DFT results

| compound | space group | case | theory | remark | result | lab value |
|---|---|---|---|---|---|---|
| 10H-ZnS | P63mc | -0.75% biaxial strain in the (11-20) plane | PBEsol | - | lowest optical-branch frequency at the BZ center (negative for an imaginary mode) 26.93 cm-1; average electronic part of the relative permittivity 6.083; long-wavelength refractive index n∞ averaged over polarisation directions 2.466 | unstrained ZnS (phase not stated): electronic permittivity 5.07 (300 K); unstrained ZnS (zincblende, F-43m): refractive index 2.37 (average index) |
| MoRbSO₆ | P312 | - | PBEsol | doubtful | B0 67 GPa | - |
| Ag₃Cu₂NaCl₆ | C2 | - | PET-OMat-S (machine-learned potential) | - | B0 32 GPa | - |
| CdNaP | P6₃/mmc | - | r²SCAN | - | V/N 22.4 Å3/atom | - |
| Cd3SSe2 | Cm | - | PBEsol | - | V/N 26.9 Å3/atom | - |
| GaScLi₂Te₄ | I-4 | - | r²SCAN | - | a-axis lattice constant 6.438 Å; c 12.39 Å; calculated density 4.132 g/cc; ⟨dNN⟩ 2.695 Å | - |
| Ag₅Zn₃Y₂Ba₂ | P1 | - | PET-OMat-S (machine-learned potential) | - | polycrystalline transverse sound velocity 1.544 km s⁻¹; Debye temperature from elastic constants 175.3 K | - |
| RbMnSe2 | I-4m2 | - | PBEsol | - | net spin moment 1.00 μB per atom | - |
| Al₆GaP₆As | R3m | - | HSE06 | without LO-TO splitting | ω_max(Γ) 492 cm-1 | - |
| titanium orthosilicate (TiSiO₄) | I-4m2 | - | AM05 | - | G_VRH 91.66 GPa; Hill-averaged Young's modulus 240.0 GPa; elastic constant C11 388.2 GPa; elastic constant C12 120.0 GPa; elastic constant C13 146.5 GPa | - |
| hexagonal cadmium monosulfide | - | uniaxial strain ε = -1.5% along [1-100] | HSE06 | - | V/N 25.4 Å3/atom | unstrained CdS (P63mc): volume 25.12 Å³/atom (diffraction) |
| BiAsSeTe2 | R-3m | on the lattice of BiSbSeTe2 | r²SCAN | - | theoretical Eg^dir 0.423 eV | - |